Computed values

Calculations on AsCuS in Pbcn, no. 60 with TM (remark: doubtful: it includes the strain energy of another functional's geometry) yield an energy of formation of -0.11 eV per atom. Experimentally, AsCuS (Pnma) has a formation enthalpy of -64.11 kJ/mol (298 K, EMF with Cu+ solid electrolyte).
With GGA-PBEsol, we obtain for YCoC in P42/mmc an energy of formation of -0.36 eV per atom.
With HSE, we obtain for C5Si2TiW2 in P3m1, no. 156 (remark: doubtful: it includes the strain energy of another functional's geometry) an energy of formation of 0.24 eV per atom.
Calculations on Ca2MgPt4Ge3 in P-4m2 with PET-OMat-S (machine-learned potential) yield an energy of formation of -0.82 eV per atom.
Calculations on LaN4Na2Re in I-4, no. 82 with GGA-PBEsol yield an energy of formation of -0.64 eV per atom.
Calculations on Cl6PbSr in R-3m, no. 166 with DFT-LDA (remark: doubtful: it includes the strain energy of another functional's geometry) yield an energy of formation of -1.44 eV per atom.
With SCAN, we obtain for Ti2WZr in P4/mmm, no. 123 an energy of formation of 0.04 eV per atom.
Calculations on Ca3OSi in Pnma, no. 62 with vdW-DF2 yield an energy of formation of -1.66 eV per atom.